DFT results

As4Ba8H2O (space group I4/mmm, #139)
functional: PBEsol
remark: doubtful
volume: 30 Å3/atom

zincblende boron phosphide, under uniaxial strain of -4.5% in the [111] direction
functional: PBEsol
lowest zone-centre optic mode frequency (negative when imaginary): 821.5 cm-1
mean electronic dielectric constant ε∞: 9.410
observed: unstrained BP (zinc-blende, F-43m): electronic permittivity = 8.2

In6NBr3 (space group Fm-3m), on the lattice of Li6NBr3
functional: PBEsol
average DOS within approximately ±0.2 eV of the Fermi level: 0.546 states/eV per atom

WPF (space group P-6m2)
functional: PET-MAD-S 1.6 (machine-learned potential)
remark: doubtful: it includes the strain energy of another functional's geometry
ΔHf: -0.5 eV/atom

MoS2Se2W (space group P3m1, #156)
functional: PW91
calculated lowest direct bandgap: 1.459 eV
observed: MoS2Se2W (alloy, P63/mmc): optical gap = 1.74 eV (nanostructure, UV-Vis absorbance)

O6PbSnTiZr (space group Imm2, #44), +1.2% biaxial strain parallel to (001)
functional: r²SCAN
remark: doubtful
effective mass of electrons: 1.03 m_0

S6Sn2Zr (space group C2/m, #12), -2.25% biaxial strain parallel to (001)
functional: r2SCAN+D3(BJ)
length of lattice vector a: 18.70 Å
b: 3.575 Å
lattice parameter c: 6.012 Å
crystal density: 4.305 g/cm³
average nearest-neighbor distance: 2.540 Å
d_min(S–first shell): 2.536 Å

B3NP2 (space group Cmc21, #36)
functional: PBEsol
volume: 9 Å3/atom